DFT results

crystal  space group  system  theory  remark  result  lab value
PdNiSi2  Pmn21  -  DFT-LDA  doubtful  D(E) averaged from about 0.2 eV below to about 0.2 eV above E_F 0.239 states/eV per atom  -
ordered Mg0.5Zn0.5O  P-4m2  neutral magnesium-site vacancy (V_Mg), supercell size: 32 atoms  DFT-LDA  -  mean radial shift ⟨Δr⟩ of the defect's first neighbours (negative if inward) 0.192 angstrom; maximum atomic displacement in the host lattice 0.199 angstrom  -
beta-TaNO  P21/c  (010) surface, 7.6 Å film  HSE06@PBE  -  electron affinity χ 2.27 eV  -
tetragonal WSi2  I4/mmm  -  MACE-MPA-0 (machine-learned potential)  -  average volume per atom 13.5 Å³ per atom  volume 13.48 Å³/atom (diffraction)